Simulation summary

[DFT-PBE] Ta3CN2 (P6_3/mmc) (remark: doubtful: it includes the strain energy of another functional's geometry): energy relative to the P-3m1 ordering = -16.65 meV per atom
[PET-MAD-S 1.6 (machine-learned potential)] HgBe5Te6 (Cm): Voigt–Reuss–Hill shear modulus = 31.21 GPa, Hill-averaged Young's modulus = 78.21 GPa, Voigt-Reuss-Hill Poisson ratio ν_VRH = 0.253, polycrystalline longitudinal elastic wave velocity vl = 4.064 km s⁻¹, transverse elastic wave velocity in the polycrystal = 2.337 km s⁻¹, Debye characteristic temperature from elastic data = 266.1 K
[PET-MAD-S 1.6 (machine-learned potential)] Ag3Li (Cmmm): enthalpy of formation = -0.10 eV atom⁻¹
[DFT-PBE] cassiterite (tin(IV) oxide), -1.2% biaxial strain parallel to (110) (remark: doubtful: it includes the strain energy of another functional's geometry): strain energy per atom = 15.16 meV per atom
[SevenNet-l3i5 (machine-learned potential)] AlGa2LuO6 (Cm): V/N = 11.8 Å3/atom
[SevenNet-0 (machine-learned potential)] ordered CsSrBr0.5Cl2.5 (I4/mmm): V/N = 38.5 Å3/atom
[WC] Cu2InGaO4 (P2/m): V/N = 12.2 Å3/atom
[MACE-MPA-0 (machine-learned potential)] Co8MoTa2Ti (P3m1): V/N = 12.5 Å3/atom
[DFT-PBEsol] aluminium nitride (AlN), same cell size and shape as WN: frequency of the lowest Γ-point optical mode (negative values denote imaginary frequencies) = 121.1 cm-1
[DFT (LDA)] yttrium orthoniobate (YNbO4) (P2_1/c): calculated energy band gap = 2.09 eV [experimental value: YNbO4 (monoclinic fergusonite, C2/c): band gap = 4.55 eV (powder, UV-vis diffuse reflectance)]
[DFT-HSE06] BiZnInS4 (I-4), pressure: 0.5 GPa: calculated Eg^dir = 2.613 eV
[DFT-PBEsol] ordered LiTa0.5Nb0.5O3 (C2), -2% [010] uniaxial strain: V/N = 11.7 Å3/atom
[PET-OMat-S (machine-learned potential)] GaInNSb (Pmm2): V/N = 22.1 Å3/atom
[PET-OMat-S (machine-learned potential)] nickel monosilicide (NiSi) (Pmmn): relative energy E_rel (reference: Pnma structure) = 22.89 meV per atom
[DFT-PBEsol] ordered Sn0.125Si0.875 (P3m1), +1% biaxial strain parallel to (0001): V/N = 22.0 Å3/atom
[RPBE] iron digermanide (FeGe2) (Fmmm), +1% biaxial strain parallel to (110): magnetization M = 0.00 Bohr magnetons per atom
[PBE+D3(BJ)] WReS2Te2 (P-6m2): V/N = 19.9 Å3/atom
[DFT-PBE] ordered Ba0.5Sr0.5Hf0.5Zr0.5O3 (F-43m), -2% biaxial strain parallel to (001): strain energy per atom = 14.28 meV per atom, direction-averaged in-plane stress σip (positive for tension) = -7.919 GPa
[DFT-PBEsol] SnHfO4 (Cmmm), +2% [010] uniaxial strain: longest O bond length in the first coordination shell = 2.117 Å, mean ε_trans = -0.210 %
[DFT (LDA)] Al2NP (P3m1) (remark: doubtful): elastic tensor component C44 = 50.59 GPa, Voigt-Reuss-Hill Poisson ratio ν_VRH = 0.288, empirically estimated Vickers hardness = 8.942 GPa, polycrystalline longitudinal elastic wave velocity vl = 8.433 km s⁻¹, transverse elastic wave velocity in the polycrystal = 4.598 km s⁻¹, Debye characteristic temperature from elastic data = 623.8 K
[DFT (LDA)] In2ScAlO6 (P-6m2): calculated Eg^dir = 2.607 eV
[GFN1-xTB (tight binding)] 413 MAX phase AlTi4N3, +3% (0001) biaxial strain, out-of-plane dimension fixed: strain energy per atom = 24.96 meV per atom, direction-averaged in-plane stress σip (positive for tension) = 11.98 GPa
[DFT-HSE06] ordered CoCl1.5Br1.5, isolated sheet (remark: doubtful): EA = 5.09 eV
[DFT-PBEsol] SmNd (P63/mmc): V/N = 32.2 Å3/atom